Calculated properties

| Compound | Space group | System | Method | Remark | Result | measured |
|---|---|---|---|---|---|---|
| tetragonal Ru4Zn2SnGe | P4/mmm | Zn(Ge)^{0} center, 32-atom simulation cell | GGA-PBEsol | - | DOS within ~0.4 eV of EF 0.977 states/eV per atom | - |
| beta-Mn2V2O7 | C2/m | - | PET-OMat-S (machine-learned potential) | - | volume 13.3 Å³/atom | volume 12.85 Å³/atom (diffraction) |
| monoclinic Ir2In5(001) | C2/c | 7.6-Å-thick slab | DFT-LDA | - | electron work function 4.26 eV | - |
| orthorhombic HfSn2GeO8 | Cmmm | - | HISS+SOC | - | computed direct band gap 4.824 eV; mh* (harmonic average over directions) 1.594 m_e | - |
| AcOH | F-43m | - | TM | - | volume 16.9 Å³/atom | - |
| orthorhombic BaZn5 | Cmcm | La(Ba) center, 1/4 substitution | r²SCAN | - | a-axis length 10.65 Å; b-axis lattice constant 8.299 Å; unit cell dimension c 5.238 Å; average distance from the impurity site to the 21 nearest atoms 3.559 Å; relative change in volume per atom -1.805 % | - |
| orthorhombic Si4CGe3 | Pmm2 | Sn(C) center, 1/4 substitution | HSE | doubtful: it includes the strain energy of another functional's geometry | ΔE_sub -0.79 eV | - |
| orthorhombic WPd3(100) | Pmmn | 6.8-Å-thick slab | MS-PBEl | - | DOS within ~0.2 eV of EF 0.882 states/eV per atom | - |
| orthorhombic Ba2Pt5Au5 | Pmmm | - | HSE | - | DOS within ~0.4 eV of EF 0.305 states/eV per atom; Hill-averaged shear modulus GH 50.55 GPa; Young's modulus E in the Hill approximation 133.3 GPa; ν (Hill average) 0.319 | - |
| trigonal Nb3TiC2Ge2 | P3m1 | - | r²SCAN+SOC | - | DOS within ~0.4 eV of EF 0.445 states/eV per atom | - |
| monoclinic CdSn2I6 | C2/m | - | HSE06+D3 | - | volume 41.0 Å³/atom | - |
| rhombohedral GaS | R-3m | Ta(Ga) center, 1/14 substitution | rVV10 | - | ΔE_sub 2.18 eV | - |